DFT results

crystal & space group & system & method & remark & result & measured \\
\hline
RhAl & P213 & - & GGA-PBEsol & - & computed Eg 0.0 eV & - \\
Ta4Au & I4/m & - & HISS & - & DOS near EF (about ±0.2 eV) 0.655 states/eV per atom & - \\
LiPbCl3 & Pm, monoclinic & - & r²SCAN & - & mean Li-site bond distance (CN = 5) 2.547 Å & - \\
hcp Li & P63/mmc, hexagonal & - & GGA-PBEsol & - & volume per atom 20 Å³ per atom & volume 21.34 Å³/atom (78 K, diffraction) \\
Ta2RuN & P-6m2, hexagonal & - & GGA-PBEsol & - & ΔEf -0.5 eV/atom & - \\
Rb2KTlI4 & P2/m & +2.4% uniaxial strain along [100], other dimensions held & DD-r2SCANH & - & computed Eg 5.6 eV & - \\
SrPdSb & P-6m2, hexagonal & +3% axial strain along [1-100] at fixed cross-section & LAK & doubtful & energy difference ΔE with respect to the unstrained lattice 8.559 meV per atom & - \\
InGa4P4Sb & R3m, rhombohedral & [11-20], [1-100] shear strain component = +4.5% & GGA-PBEsol & without LO-TO splitting & highest-frequency Γ mode without LO–TO splitting 366 cm⁻¹ & - \\
Sr5CaGa4As8 & C2, monoclinic & - & r2SCAN+D3(BJ) & - & ΔEf -1.1 eV/atom & - \\
TiV2Ru & Immm, orthorhombic & - & GGA-PBEsol & - & lowest ω_opt(Γ) (< 0 if imaginary) 186.7 cm⁻¹; electron-phonon interaction constant lambda 0.276; electron mean free path at room temperature 10.32 nm & - \\
LaTiPt2Ge2 & P-3m1 & on the lattice of LaScPt2Ge2 & GGA-PBEsol & - & DOS near EF (about ±0.2 eV) 0.670 states/eV per atom; orientationally averaged unscreened plasma frequency 3.321 eV; ħω_p,ab 3.176 eV; Drude plasma energy ħω_p along the c axis 3.595 eV; orientation-averaged ρλ product 19.65 10⁻¹⁶ Ω m²; (ρλ)_ab 23.65 10⁻¹⁶ Ω m² & - \\
Mg4CdO5 & C2/m, monoclinic & - & GGA-PBEsol & - & modulus of rigidity (Hill average) 96.90 GPa; Hill Young's modulus EH 240.3 GPa; polycrystalline Poisson's ratio ν (Hill average) 0.240; polycrystalline longitudinal sound velocity 7.730 km/s; polycrystalline transverse sound velocity 4.522 km/s & - \\
Ba2Au2CoO2Se2 & I4/mmm, tetragonal & same cell size and shape as Ba2Ag2CoO2Se2 & HSE & - & largest on-site spin moment 2.717 μ_B & - \\
HfCuGe & P63/mmc, hexagonal & - & LAK & doubtful: it includes the strain energy of another functional's geometry & ΔEf -0.4 eV/atom & - \\
RbIrSe2 & R-3m, rhombohedral & - & GGA-PBEsol & - & Debye temperature derived from elastic moduli 245.7 K & - \\
RbC & P-62m, hexagonal & - & r²SCAN & - & volume per atom 27 Å³ per atom & - \\
Al2Se2S & Cm, monoclinic & - & r2SCAN+D3(BJ) & - & theoretical density 3.734 g/cm3; average nearest-neighbor distance ⟨dNN⟩ 2.357 Å; lattice parameter a 19.52 Å; unit-cell edge length b 3.687 Å; lattice constant c 6.377 Å; conventional unit-cell parameter β 109.0 degrees & - \\
In2Ga2BAs5 & I-4m2, tetragonal & [110] axis strained uniaxially by +3% & PET-OMAD-S (machine-learned potential) & without LO-TO splitting & highest-frequency Γ mode without LO–TO splitting 517 cm⁻¹ & - \\
AlB2-type ScB2 & - & -1.6% (0001) biaxial strain & GGA-PBEsol & - & lowest ω_opt(Γ) (< 0 if imaginary) 431.3 cm⁻¹ & - \\
ZnGa2STeSe2 & P1, triclinic & - & mBJ & - & directionally averaged hole effective mass (harmonic mean) 0.479 mₑ & - \\
Ca3Tl3SeS2Cl3 & Cm & +1% uniaxial strain along [100] & r2SCAN+rVV10 & - & lowest ω_opt(Γ) (< 0 if imaginary) 41.73 cm⁻¹ & - \\
Ti3C2 & R3m, rhombohedral & - & PET-OMAD-S (machine-learned potential) & - & ΔEf -0.8 eV/atom & - \\
GaAl3As3Bi & Pmm2, orthorhombic & - & M11 & - & computed smallest direct gap 5.309 eV & - \\
MgZnO2 & P4/nmm, tetragonal & external pressure of 4.5 GPa & r²SCAN & doubtful: two programs disagree under PBEsol & κL along the c axis at room temperature 15.02 W m⁻¹ K⁻¹ & - \\